Calculations on Cu$_{24}$Ta$_{7}$NbSe$_{32}$ in P-43m with r²SCANh yield an energy of formation of -0.66 eV per atom.

Calculations on Zn(BF$_{4}$)F in C2/c with a hybrid's calculation of manganese's light (HSE06 ΔSCF on r²SCAN+U's structure, scaled to measurement) yield an energy of Mn²⁺'s emission of 2.167 eV.

With HSE06 with spin-orbit coupling, we obtain for Ag$_{2}$HgSnSe$_{2}$S$_{2}$ in C2 a band gap with spin-orbit coupling in HSE06 of 0.68 eV, a spin splitting at the valence edge in HSE06 of 12 meV, a linear coefficient of the valence edge's spin splitting in HSE06 of 0.48 eV Å, a share of Rashba's pattern in the valence edge's spins in HSE06 of 57 %, a share of the valence edge's spins on one axis in HSE06 of 99 % and an overall share of the valence edge's spins on one axis in HSE06 of 93 %.

With DFT-r2SCAN, we obtain for Hf2AgN in Cmcm, #63 an energy of the cheapest swap of two unlike atoms of 3.54 eV.

With r²SCAN+rVV10, we obtain for La$_{3}$NI$_{3}$ in I4$_{1}$32 an energy of formation of -1.53 eV per atom.

With DFT-r2SCAN, we obtain for BaSr$_{2}$O$_{3}$ in P-3m1 a bulk modulus of 86 GPa.

With DFT-r2SCAN, we obtain for Sr$_{2}$ZnSi in P2$_{1}$/m a mean energy of a set of vacancies of 1.45 eV.

With r²SCAN+rVV10, we obtain for a (01-12)-oriented surface of Cs$_{6}$SI$_{4}$ in R-3c a surface energy of 0.21 J/m².

With DFT-r2SCAN, we obtain for the (11-26) surface of Y3Cu2Al7 in R-3m a work function of 3.78 eV.

Calculations on the (0001) surface of ScAl3C3 in P63/mmc with DFT-r2SCAN (remark: may be polar) yield a surface energy of 1.95 J/m².

With DFT-r2SCAN, we obtain for a (211)-oriented surface of CaPt$_{2}$Zn$_{4}$ in P4$_{2}$/mnm a surface energy of 1.14 J/m².

Calculations on N vacancy in In2AlN3 in Cmc21 with r²SCAN, against HSE06's band edges yield a defect's deepest level, from the nearer band edge of 0.47 eV.

With DFT-r2SCAN, we obtain for Cu$_{24}$Ti$_{3}$IrMo$_{4}$Se$_{32}$ in Cm an energy of formation of -0.46 eV per atom.

With DFT-r2SCAN, we obtain for a (110)-oriented surface of tricobalt boride in Pnma an adsorption energy of O by r2SCAN of -1.19 eV, an adsorption energy of N by r2SCAN of -1.22 eV and an adsorption energy of N less that of O by r2SCAN of -0.023 eV.

Calculations on Ti$_{5}$Os in Cmmm with DFT-r2SCAN yield a shear modulus of 70 GPa and a Young's modulus of 182 GPa.

With r²SCAN+rVV10, we obtain for FeIn$_{24}$Si$_{11}$S$_{36}$ in P1 (remark: the magnetic order is undecided) a largest atomic moment of 3.25 μB, a magnetisation of 0.03 T and a lead of parallel spins over the best other order of 0.0 meV per magnetic atom.

Calculations on CdBe2Se3 in Cmc21 with DFT-HSE06 yield a calculated least direct gap of 3.40 eV.

With DFT-r2SCAN, we obtain for SrMg$_{4}$Ag in Cmcm a shear modulus of 15 GPa and a Young's modulus of 40 GPa.

Calculations on HfP2S6 in Fdd2 with DFT-HSE06 yield an energy of formation of -0.78 eV per atom.

Calculations on HgH$_{10}$C$_{6}$O$_{2}$ in P2$_{1}$/c with r²SCAN+rVV10 yield a density of 2.93 g/cm³, an energy above competing phases of 182 meV/atom and a cohesive energy of 4.26 eV/atom.

With r²SCAN+U ΔSCF, scaled to measurement, we obtain for SrBrCl in Pnma an estimated energy of Ce³⁺'s lowest 4f-5d absorption of 4.28 eV.

With DFT-HSE06, we obtain for Zn3Al2Te6 in R3 a calculated least direct gap of 2.44 eV, a calculated band gap with spin-orbit coupling of 2.20 eV, a density of 5.00 g/cm³ and an energy above competing phases of 19 meV/atom.

Calculations on Lu16Cu15MoO48 in P-1 with r²SCAN+U yield a net moment of 0.01 μB per atom.

With HSE06+D3, we obtain for Y$_{12}$In$_{11}$SbS$_{36}$ in Pm a net moment of 0.00 μB per atom.

Calculations on magnesium zirconate in R32 with r²SCAN+rVV10 yield an energy of formation of -3.40 eV per atom.

Calculations on Ba$_{3}$Hf$_{2}$O$_{7}$ in I4/mmm with DFT-HSE06 yield a calculated least direct gap of 5.30 eV and a calculated band gap with spin-orbit coupling of 5.17 eV.

With DFT-HSE06, we obtain for KErTe$_{2}$ in R-3m (remark: 4f levels left out) a calculated band gap of 2.01 eV.

With HSEsol, we obtain for Cs$_{8}$MnAu$_{8}$I$_{15}$Br$_{8}$ in P1 a volume of 38.8 Å³ per atom.

Calculations on a (01-12)-oriented surface of YScO$_{2}$ in R-3m with r²SCAN+rVV10 yield a surface energy of 1.05 J/m².

With DFT-r2SCAN, we obtain for a (0001)-oriented surface of Hf$_{2}$Ti$_{3}$Ge$_{3}$ in P6$_{3}$/mcm a surface energy of 1.69 J/m².

With r²SCAN, for its lowest face, we obtain for Na$_{4}$F$_{3}$ in R-3m a surface energy of 0.27 J/m² and a work function of 1.91 eV.

Calculations on a (210)-oriented surface of VCoP in Pnma with DFT-r2SCAN yield an adsorption energy of whole NH3 in r2SCAN of -1.16 eV.